When InBSb2 (space group P-4m2) is calculated with PBE, the V/N is 26.5 Å³/atom.
We ran PBE on In₃PAsSb (space group Imm2) (+0.75% biaxial strain parallel to (001)) and found that its total energy per atom referenced to zero strain is 0.514 meV/atom and its average of the two in-plane principal stresses (tension taken as positive) is 0.500 GPa.
When the Co-Cu compound CoCu₃ (space group I4/mmm) is calculated with PET-OMat-S (machine-learned potential), the lowest ω_opt(Γ) (< 0 if imaginary) is 176.9 cm⁻¹.
We ran PBE on the Ta-Co compound TaCo₂ (space group Fd3̄m) and found that its density of states within about 0.2 eV of the Fermi energy is 1.422 states/eV per atom, its spin polarisation in the vicinity of the Fermi level is -13.42 % and its largest atomic spin magnetic moment is 0.247 Bohr magnetons.
We ran r²SCAN on Ge₄SnC₃ (space group P3m1) (remark: doubtful: it includes the strain energy of another functional's geometry) and found that its formation enthalpy is 0.68 eV atom⁻¹.
When HfTiSe2Te2 (space group P3m1) is calculated with rev-vdW-DF2, the density of states within about 0.2 eV of the Fermi energy is 0.324 states/eV per atom.
When Mo2S3Se (space group P3m1) (-1% uniaxial strain along [0001]) is calculated with GFN1-xTB (tight binding) (remark: doubtful: it relaxed to a cell whose proportions differ from the given one's by over 8%), the hole effective mass mh* harmonically averaged over directions is 1.142 m0, the total energy per atom referenced to zero strain is 0.480 meV/atom and the uniaxial stress (tension positive) is -0.841 GPa.
When HfWN2 (space group P-6m2) is calculated with MACE-MPA-0 (machine-learned potential) (remark: without LO-TO splitting), the ω_max(Γ) is 431 cm⁻¹.
When CoNiGeSi (space group Pm) is calculated with PET-OMat-S (machine-learned potential), the lowest ω_opt(Γ) (< 0 if imaginary) is 83.40 cm⁻¹.
When InGa₂SbBi₂ (space group P3m1) (+1.5% biaxial strain parallel to (0001)) is calculated with r2SCAN+D3(BJ), the V/N is 33.4 Å³/atom.
When Sn2NbTiO6 (space group I4mm) is calculated with PBEsol, the density of states within about 0.2 eV of the Fermi energy is 0.235 states/eV per atom.
We ran PBEsol on the Hf-Zr-W-Mo compound HfZrWMo₃ (space group R3m) and found that its density of states within about 0.2 eV of the Fermi energy is 0.511 states/eV per atom.
We ran r²SCAN on SrAl2Si2 (space group P-3m1) and found that its V/N is 22.6 Å³/atom.
When hexagonal close-packed Zr is calculated with PBEsol (remark: without LO-TO splitting), the ω_max(Γ) is 167 cm⁻¹.
When SnSiS₄ (space group P2/m) is calculated with PBE+D3(BJ), the ⟨d⟩ from the Si site to its 6 NNs is 2.356 Å.
We ran SevenNet-0 (machine-learned potential) on HfCoNiSi2 (space group C2) and found that its formation enthalpy is -0.79 eV atom⁻¹.
When WMoN₂ (tungsten molybdenum nitride) (space group P3m1) is calculated with PET-MAD-S 1.6 (machine-learned potential), the modulus of rigidity (Hill average) is 160.5 GPa, the polycrystalline Young's modulus (Hill) is 407.6 GPa, the single-crystal elastic constant C11 is 483.8 GPa, the single-crystal elastic constant C12 is 203.7 GPa, the single-crystal elastic constant C13 is 175.5 GPa and the single-crystal elastic constant C33 is 584.5 GPa.
We ran PBEsol on Cs₂PbSnF₆ (cesium lead tin fluoride) (space group P4/mmm) and found that its V/N is 21.6 Å³/atom.
When the Mn-Al compound MnAl (space group Pm3̄m) (lattice fixed to that of MnFe) is calculated with LDA, the largest atomic spin magnetic moment is 1.500 Bohr magnetons. Experimentally, unstrained MnAl (τ, P4/mmm) has an ordered moment of 1.94 μB (for Mn).
When Zn₄SSeTe₂ (space group P3m1) is calculated with PBE, the lowest ω_opt(Γ) (< 0 if imaginary) is 31.58 cm⁻¹.
When Al₄P₃As (space group Amm2) is calculated with r²SCAN, the hole effective mass mh* harmonically averaged over directions is 0.329 m0, the modulus of rigidity (Hill average) is 49.93 GPa, the polycrystalline Young's modulus (Hill) is 125.7 GPa, the Poisson's ratio from the Hill-averaged bulk and shear moduli is 0.258 and the HV (empirical estimate) is 7.540 GPa.
When TiSiO₄ (space group Pmc2₁) is calculated with PBE (remark: doubtful), the unit-cell parameter c is 5.337 Å and the ⟨d⟩ from the Ti site to its 4 NNs is 1.814 Å.
We ran MS2 on a two-dimensional crystal of SnBi₂Te₄ (tin bismuth telluride) and found that its electron affinity (EA) is 4.35 eV.
When Ca2AuN (space group Fm-3m) is calculated with PBE (remark: doubtful: the gap is so narrow that the bands may be inverted), the electron effective mass m* is 0.16 m0.
We ran PBEsol on Au3Pd4Sn2 (space group P-3m1) and found that its V/N is 19.7 Å³/atom.
When Sc2Ge2Se2S3 (space group P3m1) (+0.5% biaxial strain in the (0001) plane) is calculated with r2SCAN+rVV10, the total energy per atom referenced to zero strain is 0.441 meV/atom and the average of the two in-plane principal stresses (tension taken as positive) is 0.647 GPa.
When CoCuGe₂ (cobalt copper germanide) (space group Pmn2₁) (+1% biaxial (100) strain at constant perpendicular cell length) is calculated with SevenNet-0 (machine-learned potential), the total energy per atom referenced to zero strain is 2.336 meV/atom and the average of the two in-plane principal stresses (tension taken as positive) is 2.588 GPa.
When BaTaO₃ (barium tantalum oxide) (space group Pm3̄m) (-3% biaxial (001) strain at constant perpendicular cell length) is calculated with PBE, the calculated band-gap energy is 0.00 eV.
When In₂AlN₃ (indium aluminum nitride) (space group C2/c) is calculated with PBEsol, the calculated smallest direct gap is 1.196 eV.
When AgTaO3 (space group Pm-3m) (-1% biaxial strain in the (001) plane) is calculated with PBE (remark: doubtful), the hole effective mass mh* harmonically averaged over directions is 1.587 m0.
We ran LDA on WReSSe₃ (space group P3m1) and found that its density of states within about 0.2 eV of the Fermi energy is 0.609 states/eV per atom and its largest atomic spin magnetic moment is 0.000 Bohr magnetons.
When CuAu-ordered AgInSe2 (space group P-4m2) is calculated with LDA (remark: without LO-TO splitting), the ω_max(Γ) is 208 cm⁻¹. As measured, AgInSe2 (I-42d) has a highest zone-centre phonon of 219 cm⁻¹ (single crystal, polarised far-infrared reflectivity at room temperature).